Calculated properties

Crystal & Space group & Case & Theory & Remark & Result & experimental value \\
\hline
Sr8Sb5Br & I-4 & (100) surface & r2SCAN+rVV10 & perhaps lowered by a distortion & surface energy γ 0.65 J/m2 & - \\
orthorhombic B2 O6 Sr1 Th1 & Pmc2₁, orthorhombic & - & HSE & - & theoretical minimum vertical gap between the valence and conduction bands 6.59 eV; crystallographic density D_x 5.91 g/cc; E_hull (compound itself excluded from the hull) 36 meV per atom & - \\
BaRu2Zn9 & I41/amd & - & r2SCANh & - & volume 16.7 Å3/atom & - \\
cubic BaZrO3 & Pm-3m & - & HSE & - & theoretical E_gap 4.69 eV & band gap = 5.3 eV (cubic perovskite) \\
triclinic La₄Bi₂O₉ (lanthanum bismuth oxide) & P1, triclinic & - & r²SCAN & - & theoretical E_gap 2.89 eV & - \\
tetragonal Mg₅In₄Ga₄Se₁₇ (magnesium indium gallium selenide) & I-4, tetragonal & - & r2SCAN+rVV10 & - & theoretical E_gap 1.88 eV & - \\
monoclinic Ba₂MnO₃ (barium manganese oxide) & C2/c, monoclinic & - & r2SCAN+U & - & shear modulus 36 GPa; E 93 GPa & - \\
triclinic ordered Ga₀.₅Al₀.₅Te & P-1, triclinic & - & r2SCAN+rVV10 & - & shear modulus 14 GPa; E 34 GPa & - \\
hexagonal Zr₂Be₄H₃ (zirconium beryllium hydride) & P6/mmm, hexagonal & (0001) facet & r²SCAN & - & surface energy γ 2.10 J/m2 & - \\
triclinic Ca16 O48 Te1 Ti15 & P-1, triclinic & no spin & r2SCANh & - & formation enthalpy -3.36 eV atom⁻¹ & - \\
orthorhombic HgZn₂Be₃Te₆ (mercury zinc beryllium telluride) & Pmc2₁, orthorhombic & - & r²SCAN & - & crystallographic density D_x 5.88 g/cc; E_hull (compound itself excluded from the hull) 31 meV per atom; cohesive energy 2.79 eV atom⁻¹ & - \\
tetragonal Tc-Pt compound TcPt₄ & I4/m, tetragonal & - & r²SCAN & - & volume 15.0 Å3/atom & - \\
LiCu4O8 & C2/m & - & r²SCAN & - & maximum atomic magnetic moment μ_max 0.99 μ_B; saturation magnetic polarisation J_s 0.00 T; magnitude of the spin polarisation of the Fermi-level density of states 0.00 %; E(lowest non-FM order) − E(FM) -13 meV per magnetic atom & - \\
orthorhombic Ni-Cu-In-Sn compound Ni₈Cu₃In₄Sn₄ & Amm2, orthorhombic & slab: large & r²SCAN & +0.49 eV on another face & r2SCAN-calculated adsorption energy E_ads for CH₃ 0.73 eV & - \\
triclinic Al1 As1 Mg1 S4 Zn3 & P1, triclinic & substitutional P impurity at the S site (P(S)) & the study of a defect (r2SCAN, against HSE06's band edges, with one trapped carrier's self-interaction removed) & - & defect formation enthalpy at mid-gap E_F under the growth conditions most favourable to the defect 0.61 eV & - \\
trigonal CsYZn₂Te₄ (cesium yttrium zinc telluride) & P-3m1, trigonal & (01-12) facet & r2SCAN+rVV10 & - & ionization potential (semilocal DFT) 4.34 eV; electron affinity at the semilocal level 3.12 eV & - \\
monoclinic La₂ZnRhO₆ (lanthanum zinc rhodium oxide) & P2₁/c, monoclinic & - & r²SCAN & the magnetic order is undecided & net magnetic moment μ 0.10 μB per atom & - \\
tetragonal MnScN (manganese scandium nitride) & P4/nmm, tetragonal & neutral N monovacancy (V(N)) & r²SCAN & - & total magnetic moment change ΔM upon vacancy formation -0.21 μ_B & - \\
tetragonal Ba₃Zr₂O₇ (barium zirconium oxide) & I4/mmm, tetragonal & - & r²SCAN & - & theoretical E_gap 3.72 eV & - \\
orthorhombic CsSn₂Nb₃O₁₀ (cesium tin niobium oxide) & Pmc2₁, orthorhombic & - & r²SCAN & - & volume 15.3 Å3/atom & - \\
Ti2TaSiB2 & Cmcm & - & r²SCAN & - & formation enthalpy -0.79 eV atom⁻¹ & - \\
rhombohedral Zn-Al compound ZnAl₄ (0001) & R-3m, rhombohedral & - & r²SCAN & - & surface energy γ 0.83 J/m2 & - \\
tetragonal Cs1 Fe1 Ir1 Sc4 Te2 & P4/mmm, tetragonal & - & GGA-PBEsol & - & volume 25.2 Å3/atom & - \\
Ca3WO6 & P21/c & - & HSEsol & - & volume 12.5 Å3/atom & volume = 12.91 Å³/atom (diffraction) \\